DFT results

## tetragonal NbTiBa₂O₆ (space group P4/mmm, No. 123), at 10 GPa
MACE-MPA-0 (machine-learned potential) results
volume: 13.0 Å³/atom

## hexagonal RuCo₂PdGe₂ (space group P6̄m2, No. 187)
PET-OMat-S (machine-learned potential) results
volume: 13.4 Å³/atom

## L12 AuCu3 (space group Pm-3m), +0.8% biaxial strain in the (001) plane
EAM (force field) results
volume: 13.1 Å³/atom
lab value: unstrained AuCu3 (Pm-3m): volume 13.08 Å³/atom (diffraction)

## tetragonal Al₃CuNiCo (space group P4mm, No. 99)
PET-OMat-S (machine-learned potential) results
volume: 12.3 Å³/atom